When monoclinic Sr2Ni2In5Sn (#5) is calculated with HSE06 hybrid DFT, the volume per atom is 24.5 Å^3/atom.

We ran r2SCAN meta-GGA on Na2MnSnS4 (I-4) and found that its average electron effective mass is 0.58 m_e.

We ran r2SCAN meta-GGA on ZnSnSb2 (I-42d) and found that its computed electronic band gap is 0.18 eV. In the lab, it shows a band gap of 0.4 eV (chalcopyrite, 298 K).

We ran r2SCAN meta-GGA on ramsdellite titanium(IV) oxide (external pressure of 20 GPa) and found that its minimum optical phonon frequency ω_min at the Γ point (imaginary modes negative) is 155.5 1/cm.

When orthorhombic ordered Mg0.2Cd0.4Zn0.4S (#44) (+1% biaxial strain parallel to (001)) is calculated with PET-OMat-S (machine-learned potential), the volume per atom is 23.2 Å^3/atom.

We ran DFT-LDA on orthorhombic ordered Zn0.25Hg0.75Te (#38) and found that its volume per atom is 31.6 Å^3/atom.

When monoclinic Ca2RhPdZn (#8) is calculated with AM05, the electronic density of states near the Fermi level (within about 0.4 eV) is 0.403 states/eV per atom.

We ran GGA-PBEsol on 2H-carborundum (#186) (under uniaxial strain of -3% in the [0001] direction) (remark: without LO-TO splitting) and found that its top zone-centre optical mode is 875 1/cm. Experiment gives unstrained SiC (3-layer polytype, F-43m) a highest zone-centre phonon of 795 cm⁻¹ (Raman).

We ran RS-DDH on Mg4TeS3 (Cm) and found that its computed electronic band gap is 3.42 eV.

When tetragonal ordered NaIn0.5Ga0.5Se2 (#82) is calculated with WC, the volume per atom is 28.4 Å^3/atom.

When hexagonal Sc3IrGa5 (#189) is calculated with PET-OMat-S (machine-learned potential), the K0 is 97 GPa.

When tetragonal CaMg2Ag3 (#123) is calculated with r2SCAN meta-GGA (remark: without LO-TO splitting), the top zone-centre optical mode is 227 1/cm.

When AgLa2Y (P4mm) is calculated with GGA-PBEsol, the electronic density of states near the Fermi level (within about 0.2 eV) is 1.400 states/eV per atom, the mean magnitude of the group velocity on the Fermi surface is 2.645 10⁵ m/s, the shear modulus (VRH average) is 19.70 GPa, the Young's modulus (Voigt–Reuss–Hill average) is 49.99 GPa, the c11 is 60.98 GPa and the c12 is 24.21 GPa.

We ran DFT-LDA on tetragonal NiAu4Ag (#123) and found that its volume per atom is 15.4 Å^3/atom.

When tetragonal TaRh2Al3 (#123) is calculated with r2SCAN+rVV10+SOC, the volume per atom is 14.2 Å^3/atom.

When tetragonal CaHfCu2 (#123) is calculated with DFT-LDA, the electronic density of states near the Fermi level (within about 0.2 eV) is 0.801 states/eV per atom and the mean magnitude of the group velocity on the Fermi surface is 3.170 10⁵ m/s.

When orthorhombic CdCuSb2 (#38) (at the lattice parameters of AuCuSb2) is calculated with DFT-LDA, the electronic density of states near the Fermi level (within about 0.2 eV) is 0.325 states/eV per atom and the mean magnitude of the group velocity on the Fermi surface is 10.35 10⁵ m/s.

We ran GFN1-xTB (tight binding) on GeSiC2 (R3m) (-0.5% uniaxial strain along [0001]) and found that its volume per atom is 12.2 Å^3/atom.

We ran MACE-MPA-0 (machine-learned potential) on cubic AuIn2 (#225) (-0.5% biaxial strain parallel to (110)) and found that its minimum optical phonon frequency ω_min at the Γ point (imaginary modes negative) is 105.2 1/cm.

When tetragonal Gd3InO (#115) is calculated with HSE06 hybrid DFT, the computed electronic band gap is 0.00 eV.

When MgGa (P-6m2) is calculated with GGA-PBEsol, the θD from the mean sound velocity is 248.9 K.

When rhombohedral ordered Hg0.4Zn0.6Se0.8Te0.2 (#160) (-1% biaxial strain parallel to (0001)) is calculated with r2SCAN meta-GGA, the minimum optical phonon frequency ω_min at the Γ point (imaginary modes negative) is 16.29 1/cm.

We ran HSE03 on monoclinic TiAl2 (#10) and found that its electronic density of states near the Fermi level (within about 0.2 eV) is 0.396 states/eV per atom.

When trigonal PbB2S3F2 (#157) is calculated with rVV10, the average electron effective mass is 1.04 m_e.